Computed values

According to r2SCAN, tetragonal In5NiTi in P4/mmm has a volume per atom of 20 Å³/atom.

As measured, unstrained NbSe2 (R3m) has a volume of 21.62 Å³/atom (diffraction). At the BEEF-vdW level, 3R-niobium diselenide (+1% biaxial strain in the (0001) plane) shows a volume per atom of 24 Å³/atom.

According to Stillinger-Weber (force field), Cd2Zn2STe3 in Pm has a volume per atom of 28 Å³/atom.

At the rev-vdW-DF2 level, hexagonal In5Sr in P6/mmm shows a volume per atom of 28 Å³/atom.